Simulation summary

Compound; Space group; Case; Method; Remark; Result; measured
AsCu₄KS₄; #4; -; PBE0; -; volume per atom 20.0 Å3/atom; volume = 19.65 Å³/atom (293 K, diffraction)
EuIr₂Si₂; #139; -; BLYP; -; "vL 4.43 km s⁻¹; transverse speed of sound 2.69 km s⁻¹; TD 334 K"; Debye temperature = 270 K (single crystal, calorimetric, low-temperature specific heat)
ZrSiS; P4/nmm; -; BLYP; -; "lattice parameter a 3.613 Å; c 8.308 Å"; a = 3.55, c = 8.07 Å (PbFCl type, X-ray diffraction)
yttrium orthoaluminate; #62; -; revPBE+D3; -; electronic contribution to the dielectric constant 4.10; electronic permittivity = 3.677 (orthorhombic distorted perovskite (Pbnm), single crystal, along a, 300 K, spectroscopic ellipsometry)
CdCl2-type nickel(II) iodide; -; -; BLYP; it relaxed far from the starting structure; net magnetic moment μ 0.67 μB/atom; -
NiNb2O6; Pbcn; -; revPBE; -; volume per atom 11.7 Å3/atom; volume = 11.16 Å³/atom (diffraction)
orthorhombic platinum silicide; -; -; r2SCAN meta-GGA; -; "lattice parameter a 5.616 Å; b 3.610 Å; c 5.950 Å"; a = 5.595, b = 3.603, c = 5.932 Å (diffraction, on the paper's own axes)
rhombohedral antimony; -; -; vdW-DF-cx; -; "single-crystal elastic constant C33 50.7 GPa; single-crystal elastic constant C44 41.7 GPa; single-crystal elastic constant C66 38.8 GPa"; C33 = 44.98 GPa (trigonal, single crystal), C44 = 39.3 GPa (single crystal, 295 K), C66 = 34.2 GPa (single crystal, ultrasonic pulse echo)
B20 PtAl; P213; -; HSE06 hybrid DFT; -; formation energy from the elements -1.23 eV/atom; formation enthalpy = -47.95 kcal/mol, or -1.04 eV/atom (298 K)
ferric oxychloride; #59; -; DFT (PBEsol); -; formation energy from the elements -1.05 eV/atom; formation enthalpy = -408.4 kJ/mol (rhombic, 298 K)
terbium mononitride; #225; -; SCAN; -; lattice parameter a 4.906 Å; a = 4.933 Å (NaCl type)
rhenium tetraboride; #194; -; r2SCAN0; -; "lattice parameter a 2.909 Å; c 10.744 Å"; a = 2.93, c = 10.815 Å (hexagonal, puckered boron layers linked by B2 dumbbells, 300 K, synchrotron powder XRD)
ferberite (FeWO4); P2/c; -; AM05; -; "lattice parameter a 4.657 Å; b 5.655 Å; c 4.916 Å; lattice angle β 89.39 degrees"; a = 4.742, b = 5.716, c = 4.971 Å (single crystal, 300 K, single-crystal XRD, on the paper's own axes)
GdPt₂; #227; -; vdW-DF3-opt2; -; formation energy from the elements -1.11 eV/atom; formation enthalpy = -299.9 kJ/mol (powder, direct synthesis calorimetry)
beryllonite (NaBePO4); P21/c; -; DFT (PBEsol); -; volume per atom 10.8 Å3/atom; volume = 10.65 Å³/atom (diffraction)
trimanganese tetraoxide; #141; -; BEEF-vdW; -; spin magnetic moment μS on the manganese atom 3.87 Bohr magnetons; ordered moment = 3.25 μB (hausmannite, for Mn, 4.7 K, octahedral B' site)
AlB2-type MnB2; P6/mmm; -; BLYP; -; "vL 8.55 km s⁻¹; transverse speed of sound 5.09 km s⁻¹; TD 823 K"; Debye temperature = 630 K (calorimetric, low-temperature heat capacity)
europium oxysulfate; #15; -; LAK; -; "lattice parameter a 13.964 Å; b 4.211 Å; c 8.182 Å; lattice angle β 107.46 degrees"; -
delta-molybdenum mononitride; #186; -; OFR2; -; net magnetic moment μ 0.00 μB/atom; -
phosphorus pentaselenide; #14; -; r2SCAN meta-GGA; -; cohesive energy E_coh 2.81 eV/atom; -
lithium fluoride; -; -; r2SCAN meta-GGA; -; "isotropic shear modulus 59.6 GPa; effective isotropic Young modulus Y 145 GPa; isotropic Poisson's ratio 0.212; single-crystal elastic constant C11 147 GPa; single-crystal elastic constant C33 147 GPa; single-crystal elastic constant C44 69.6 GPa"; shear modulus = 46 GPa (polycrystal, 298 K), Young's modulus = 91 GPa, Poisson's ratio = 0.214, C11 = 112 GPa (293 K), C44 = 63.58 GPa (single crystal, 298 K)
perovskite potassium trifluorozincate; -; -; PBE0; -; formation energy from the elements -2.72 eV/atom; -
Li₂O₆TeW; #14; r2SCAN-optimized structure; DD-r2SCANH with spin-orbit coupling; -; computed smallest direct band-gap energy Eg,dir 5.92 eV; -
Ba₅In₄S₇Te₄; #44; -; r2SCAN+D4; -; computed smallest direct band-gap energy Eg,dir 1.68 eV; band gap = 2.13 eV (optical absorption edge)
neodymium hexaboride; #221; -; B3LYP; 4f levels left out; computed energy band gap 0.00 eV; -
wurtzite-derived N₃PZn₂; -; r2SCAN-optimized structure; G0W0@PBE; -; computed smallest direct band-gap energy Eg,dir 5.02 eV; -
ceria (cerium dioxide); #225; -; PBEsol, harmonic, on the crystal relaxed again in that; -; highest Γ-point phonon frequency including LO-TO splitting 531 cm-1; zone-centre LO phonon = 585 cm⁻¹ (fluorite)
β-silver(I) molybdate; -; -; B3LYP; -; electronic contribution to the dielectric constant 4.05; -
LiCa3OsO6; R-3c; -; revPBE; -; volume per atom 12.8 Å3/atom; volume = 12.17 Å³/atom (290 K, diffraction)
silicon pyrophosphate; #205; -; BLYP; the highest of several; zone-centre longitudinal optic mode frequency 1273 cm-1; -
rock-salt zirconium monocarbide; #225; -; PET-MAD (a learned potential that was trained on r2SCAN), at its own relaxed structure and not DFT's; -; formation energy from the elements -1.00 eV/atom; formation enthalpy = -44 kcal/mol (NaCl type, 298 K)
B2 nickel monoaluminide; #221; -; r2SCAN meta-GGA; -; volume per atom 11.7 Å3/atom; volume = 11.96 Å³/atom (diffraction)